Simulation summary

1. cristobalite-type GeO₂ [P4₁2₁2]: RPBE volume 16 Å³/atom [observed: GeO2 (P42/mnm): volume 9.20 Å³/atom (diffraction)]
2. CaSnO3 [R3m], at 8 GPa: DFT-PBEsol volume 13 Å³/atom [observed: CaSnO3 (Pm-3m) at ambient pressure: volume 10.97 Å³/atom (diffraction)]
3. ScSbSe₂Te [R3m]: r2SCAN+D3(BJ) second-order elastic constant C33 55.84 GPa, second-order elastic constant C44 20.45 GPa, VRH Poisson's ratio 0.235
4. TiTaN₂ [P3m1], (0001) plane strained biaxially by +1.6%: rSCAN calculated band gap 0.0 eV